First-principles data

Task: estimate the DFT-PBEsol result for CdHg3TeSe3 (Cm) (remark: without LO-TO splitting).
Answer: highest Γ-point phonon frequency 181 cm⁻¹

Q: What does PET-OMat-S (machine-learned potential) give for Cu2SiS3 (Imm2) (on the lattice of Cu2GeS3) (remark: without LO-TO splitting)?
A: The highest Γ-point phonon frequency is 505 cm⁻¹.

Q: What does PET-OMat-S (machine-learned potential) give for Mg4Zn2S4TeSe (Cm) (+4.5% shear strain between [001] and [010]) (remark: without LO-TO splitting)?
A: The highest Γ-point phonon frequency is 339 cm⁻¹.

Task: estimate the GFN1-xTB (tight binding) result for NbCo3Si4 (R3) (remark: without LO-TO splitting).
Answer: highest Γ-point phonon frequency 425 cm⁻¹

Q: What does DFT-PBEsol give for Zn3SSe2 (P31m) (remark: without LO-TO splitting)?
A: The highest Γ-point phonon frequency is 305 cm⁻¹.

Task: estimate the hybrid DFT (HSE06) result for CdP2 (Pna21) (+1.2% biaxial strain in the (001) plane) (remark: without LO-TO splitting).
Answer: highest Γ-point phonon frequency 472 cm⁻¹
In experiments on unstrained CdP2 (P43212), the highest zone-centre phonon is 465.7 cm⁻¹ (single crystal, infrared reflectance).

Task: estimate the GFN1-xTB (tight binding) result for In2AlP2As (I-4m2) (remark: without LO-TO splitting).
Answer: highest Γ-point phonon frequency 364 cm⁻¹

Q: What does PET-OMat-S+D3(BJ) (machine-learned potential) give for AlVO4 (F-43m) (remark: without LO-TO splitting)?
A: The highest Γ-point phonon frequency is 1020 cm⁻¹.

Task: estimate the DFT (r2SCAN) result for InAl3SbAs3 (P3m1) (-3% biaxial strain in the (10-10) plane) (remark: without LO-TO splitting).
Answer: highest Γ-point phonon frequency 392 cm⁻¹

Task: estimate the DFT-PBEsol result for Ti4TaMo3Al2 (P4mm) (remark: without LO-TO splitting).
Answer: highest Γ-point phonon frequency 319 cm⁻¹

Task: estimate the r2SCAN+D3(BJ) result for HfS2 (R-3m) (remark: without LO-TO splitting).
Answer: highest Γ-point phonon frequency 336 cm⁻¹
As measured, HfS2 (1T, P-3m1) has a highest zone-centre phonon of 340.2 cm⁻¹ (300 K, Raman scattering).

Q: What does DFT (r2SCAN) give for InGaBi2 (P3m1) (remark: without LO-TO splitting)?
A: The highest Γ-point phonon frequency is 181 cm⁻¹.